NaBrO3 (P213): calculated and measured properties

### Formation energy
| source | value | notes |
|---|---|---|
| experiment | -334.1 kJ/mol, or -0.6925 eV/atom | formation enthalpy, 298.15 K, National Bureau of Standards evaluation of thermochemical measurements |
| DFT (PBE) | -0.573 eV/atom | calculated |
| hybrid DFT (HSE06) | -0.511 eV/atom | calculated |
| PBE+D4 | -0.598 eV/atom | calculated |
| PBE0 | -0.514 eV/atom | calculated |
| DFT (LDA) | -0.818 eV/atom | calculated |
| MS2 | -0.588 eV/atom | calculated |
| revTPSS | -0.537 eV/atom | calculated |
| r²SCANh | -0.583 eV/atom | calculated |
| B3LYP | -0.518 eV/atom | calculated |
| DFT (PBEsol) | -0.655 eV/atom | calculated |
| RPBE | -0.466 eV/atom | calculated |
| DFT (r2SCAN) | -0.613 eV/atom | calculated |
| revPBE+D3 | -0.585 eV/atom | calculated |
| revPBE | -0.466 eV/atom | calculated |

### Density
| source | value | notes |
|---|---|---|
| experiment | 3.339 g/cm³ | cubic, single crystal, 298 K |
| DFT (PBEsol) | 3.373 g/cm³ | calculated |
| DFT (r2SCAN) | 3.38 g/cm³ | calculated |
| DFT (PBE) | 3.14 g/cm³ | calculated |
| r²SCAN+rVV10 | 3.47 g/cm³ | calculated |